First-principles data

| crystal | space group | case | experimental value | theory | remark | result |
|---|---|---|---|---|---|---|
| RbSb2Se4 | P-1 | - | - | DD-RSH-CAM with spin-orbit coupling | - | theoretical band gap 1.66 eV |
| PrGaO3(100) surface | Pnma | - | - | r2SCAN | - | surface energy 1.40 J/m² |
| Ag2HgGeS4 | Pc | - | - | r2SCAN | - | shear modulus 15 GPa; elastic modulus 41 GPa |
| Sc6Bi5Te | C2/m | - | - | PBEsol | - | ΔHf -0.82 eV atom⁻¹ |
| MgB | R-3m | - | - | RPA on RPBE's orbitals, for r2SCAN's lowest face | - | RPA surface energy 0.98 J/m² |
| LiCaSb | Pnma | - | - | HSE06 | - | theoretical smallest direct band-gap energy Eg,dir 1.17 eV |
| LiCuCl4 | P21/c | - | - | r2SCAN+rVV10 | - | crystallographic density Dx 2.90 g/cc; energy above the convex hull of competing phases 46 meV/atom; E_coh 2.92 eV atom⁻¹ |
| Th2Cu2Sn | Cmmm | - | - | r2SCAN | - | net magnetic moment μ 0.00 μB per atom |
| Cu8Ga | I4/mmm | - | - | r2SCAN | - | ΔHf -0.04 eV atom⁻¹ |
| Mn2Co3Ge | P-3m1 | - | - | r2SCAN | - | ΔHf -0.23 eV atom⁻¹ |
| ThOs2SiC(001) surface | Cmcm | - | - | r2SCAN+rVV10 | - | surface energy 2.54 J/m² |
| Er2Ir2In | P4/mbm | - | - | r2SCAN | - | ΔHf -0.81 eV atom⁻¹ |
| NaSnN | P63mc | - | volume = 17.44 Å³/atom (220 K, diffraction) | r2SCAN+rVV10 | - | mean atomic volume 17.2 Å³ per atom |
| Sc16AlGe15O56 | R-3m | - | - | r2SCAN | - | theoretical band gap 0.00 eV |
| CuZn2GaS4 | I-4 | - | - | r2SCAN | - | crystallographic density Dx 4.27 g/cc; energy above the convex hull of competing phases 5 meV/atom; E_coh 3.53 eV atom⁻¹ |
| pyrochlore Sc2Si2O7 | Fd-3m | interstitial H | - | derived from HSE06, and from the study of a defect (r2SCAN, against HSE06's band edges) | - | defect formation energy of hydrogen in the +1 charge state at the hydrogen donor transition level 2.80 eV |
| Ta2Mn3Ge | P63/mmc | - | - | r2SCAN | - | largest atomic magnetic moment 2.18 Bohr magnetons; saturation magnetic polarisation Js 0.00 T; absolute value of the spin polarization at EF 0.00 %; energetic preference for ferromagnetism over the lowest-lying alternative ordering -38 meV per magnetic atom |
| V2Mo | Fmmm | - | - | r2SCAN | - | crystallographic density Dx 7.81 g/cc; energy above the convex hull of competing phases 34 meV/atom; E_coh 5.06 eV atom⁻¹; N(EF) 1.04 per eV per atom |
| HoSeBr | Pmmn | - | - | HSE06+D3 | 4f levels left out | theoretical band gap 3.08 eV |
| inverse spinel Zn2SnO4 | P4322 | - | - | r2SCAN | - | shear modulus 65 GPa; elastic modulus 172 GPa |
| VFe3Al2 | Cmmm | - | - | r2SCAN | - | shear modulus 91 GPa; elastic modulus 214 GPa |
| ErPt2Cu(212) surface | P4/mmm | - | - | r2SCAN | - | surface energy 1.60 J/m² |
| ordered ZnTe0.2Se0.8(100) surface | I-4m2 | - | - | r2SCAN | - | surface energy 0.39 J/m² |
| CdGaSbS | R3m | - | - | r2SCAN | - | shear modulus 26 GPa; elastic modulus 69 GPa |